Simulation summary

Calculations on zinc-blende magnesium sulphide with PBEsol yield an average volume per atom of 23 Å3/atom. In experiments on MgS (Fm-3m), the volume is 17.61 Å³/atom (diffraction).

With r2SCAN, we obtain for Ca2AgAl7 (No. 115) an average volume per atom of 21 Å3/atom.

With r2SCAN, we obtain for LiIrS2 (No. 164) an average volume per atom of 16 Å3/atom.

Calculations on PbLu2O4 (No. 63) with MACE-MPA-0 (machine-learned potential) yield an average volume per atom of 15 Å3/atom.

Calculations on Cu2Ag3 (No. 71) with HSE06 yield an average volume per atom of 16 Å3/atom.

With r2SCAN, we obtain for Cu2ZnSnS2Te2 (Fmm2) (at 2 GPa) an average volume per atom of 23 Å3/atom.

Calculations on GaHCl (No. 139) with PBEsol (remark: doubtful: two programs disagree under PBEsol) yield an average volume per atom of 24 Å3/atom.

Calculations on Li2InGaSe4 (No. 82) (at 4.5 GPa) with SCAN+rVV10 yield an average volume per atom of 22 Å3/atom.

With r2SCAN+rVV10, we obtain for Rb2GeF4Br2 (No. 139) (+0.75% biaxial strain in the (100) plane) an average volume per atom of 24 Å3/atom.

Calculations on SrNi2As2 (I4/mmm) with PBEsol yield an average volume per atom of 17 Å3/atom.

With PBEsol, we obtain for AcLuS3 (No. 63) an average volume per atom of 24 Å3/atom.

Calculations on calcium fluoride (CaF2) (No. 58) with r2SCAN yield an average volume per atom of 16 Å3/atom. In experiments on CaF2 (Fm-3m), the volume is 13.50 Å³/atom (100 K, diffraction).

Calculations on TaV2 (I4/mmm) with LDA yield an average volume per atom of 14 Å3/atom. In experiments on TaV2 (Fd-3m), the volume is 15.29 Å³/atom (diffraction).

With PET-OMAD-S (machine-learned potential), we obtain for TiRu2PtAl2 (No. 65) an average volume per atom of 14 Å3/atom.

With PBEsol, we obtain for Cd4SSeTe2 (No. 160) an average volume per atom of 30 Å3/atom.

Calculations on GaAl4Sb5 (No. 119) with PET-OMAD-S+D3(BJ) (machine-learned potential) yield an average volume per atom of 28 Å3/atom.